Calculated properties

orthorhombic PbNi<sub>2</sub>Ho<sub>2</sub>(001) slab (Cmmm), terminated by a half layer of Ho over Ni<sub>2</sub>Pb by DFT (r2SCAN) → Δz of surface Ho (positive away from the slab center) -0.24 Å
EuUI6 (C2/c), (001) surface, ending in 3 I over EuU by r2SCAN+rVV10 → surface energy 0.1 J/m2
monoclinic YSbSe<sub>3</sub> (P2<sub>1</sub>/m), Mn on the Sb site (Mn<sub>Sb</sub>) by r2SCAN+rVV10 with HSE06 band edges (remark: further charges may be stable) → unpaired-spin count for q = -1 5
Rb2ZnH4 (Pnma), interstitial H by r2SCAN with HSE06 band edges (remark: further charges may be stable) → transition level (−/+) above E<sub>v</sub> 3.22 eV, transition level (−/+) below E<sub>c</sub> 1.97 eV
monoclinic VBiPbO<sub>5</sub>(11-1) slab (C2/m), terminated by Pb over O, from the bulk band edges by DFT (r2SCAN) → ionisation energy 5.2 eV
monoclinic Cd<sub>2</sub>Ge<sub>2</sub>As<sub>3</sub>P (C2), H interstitial (H<sub>i</sub>), in the growth that favours it most by r2SCAN+rVV10 with HSE06 band edges → formation energy with the Fermi level at midgap 1.29 eV
trigonal AlGaPt<sub>4</sub>Sc<sub>2</sub>(10-11) slab (P-3m1), terminated by a half layer of Al over Sc by DFT (r2SCAN) → surface energy 1.6 J/m2
rhombohedral CuSr<sub>2</sub>O<sub>2</sub>Br (R-3m), missing Br atom (v<sub>Br</sub>) by r2SCAN with HSE06 band edges → zero-phonon transition energy for hole capture by the q = 0 defect 2.73 eV, Franck–Condon shift for hole capture at charge 0 0.71 eV, mean phonon energy ħω for hole capture at q = 0 26 meV, lower bound to the Huang-Rhys S factor for hole capture at a centre in charge state 0 27.3, classical energy barrier for hole capture by multiphonon emission at charge 0 1.43 eV, luminescence band maximum for radiative capture of a hole by the defect with charge 0 2.02 eV
rhombohedral MoIn<sub>6</sub>O<sub>12</sub> (R-3), antisite Mo on the In sublattice (Mo<sub>In</sub>), in the growth that favours it most by r2SCAN with HSE06 band edges → formation energy with the Fermi level at midgap -2.97 eV
monoclinic SnCrO<sub>4</sub>(001) slab (P2<sub>1</sub>/c), terminated by O over O and CrSn by DFT (r2SCAN) → sphere-integrated magnetisation of the outermost chromium atoms 1.40 Bohr magnetons
orthorhombic Sn<sub>3</sub>SrSe<sub>4</sub>(010) slab (Cmmm), terminated by Sn<sub>2</sub>Se<sub>2</sub> over SrSnSe<sub>2</sub> by r2SCAN+rVV10 → WF 4.5 eV
trigonal Mo<sub>2</sub>C (molybdenum hemicarbide) (P-31m), dilute B on the C site (B<sub>C</sub>) by DFT (r2SCAN) → enthalpy of dissolution per solute atom at saturation 0.53 eV, volume change ΔV 1.6 Å³ per solute atom
CaLaTi2O6 (Pmn21), (010) surface, ending in 2 O over Ca by DFT (r2SCAN) → Δz of surface O (positive away from the slab center) -0.26 Å
rutile germanium oxide, migration of the Ta interstitial, +5 charge state by hybrid DFT (HSE06) (remark: r2SCAN's barrier changed by -0.85 eV from the smaller supercell to the larger, so it may not be converged in the cell's size; In r2SCAN a form with the displaced host atom further from the guest, or the host further rearranged, lies up to 0.8 eV below the lowest compact form) → ΔE<sub>m</sub> for 3D migration 2.09 eV
Zr3Fe2Si3 (Cmcm), (010) surface, ending in 2 Zr over 2 Si by DFT (r2SCAN) → surface energy 1.7 J/m2
orthorhombic YLaTe<sub>3</sub>(001) slab (Cmcm), terminated by a half layer of LaTe over Te by r2SCAN+rVV10 → Δz of surface La (positive away from the slab center) -0.73 Å, Δz of surface Te (positive away from the slab center) 0.19 Å
trigonal PtTe<sub>2</sub> (platinum ditelluride) (P-3m1) by r2SCAN+rVV10 → heat of formation -0.4 eV/atom; vs measured: formation enthalpy -81 kJ/mol (powder, 298.15 K, calorimetry)
FeCrO2Cl2 (Pmm2) by r2SCAN+U+rVV10 → layer thickness d (between outermost atomic centres) 5.14 Å, single-layer strain on separation from the parent crystal 0.0 %, center-to-center distance between adjacent layers in the bulk 7.77 Å, nearest atom-pair distance across the interlayer gap 3.64 Å
hexagonal digallium trisulfide(10-10) slab (P6<sub>1</sub>), terminated by Ga over Ga<sub>3</sub>S<sub>6</sub> by DFT (r2SCAN) → surface energy 0.5 J/m2
Cu3Au-type Cu<sub>3</sub>Pt, neutral missing Cu atom (v<sub>Cu</sub>), Cu-rich by DFT (r2SCAN) → formation energy before geometry optimization 1.42 eV, ΔM<sub>net</sub> 0.0 Bohr magnetons
triclinic SbOF<sub>3</sub> (P-1) by r2SCAN+rVV10 → hull distance 33 meV per atom, cohesive energy per atom 3.81 eV/atom, mass density 4.23 g/cc, energy of formation including the spin-orbit interaction -2.138 eV/atom
monoclinic ordered Ba<sub>0.5</sub>Sr<sub>1.5</sub>Cu (C2/m) by r2SCAN+rVV10 → volume per atom 39 A^3/atom
low quartz (silicon(IV) oxide), F–Hf complex (F<sub>O</sub>–Hf<sub>Si</sub>) by hybrid DFT (HSE06) → binding energy of the complex for F<sub>O</sub> (q = +1) + Hf<sub>Si</sub> (q = 0) -> (F<sub>O</sub>-Hf<sub>Si</sub>) (q = +1) (> 0 is attractive) 0.95 eV, binding energy of the complex for F<sub>O</sub> (q = -1) + Hf<sub>Si</sub> (q = 0) -> (F<sub>O</sub>-Hf<sub>Si</sub>) (q = -1) (> 0 is attractive) 0.96 eV
rhombohedral ScKO<sub>2</sub> (R-3m), Pm on the Sc site (Pm<sub>Sc</sub>), in the growth that favours it most by r2SCAN with HSE06 band edges → formation energy with the Fermi level at midgap 0.81 eV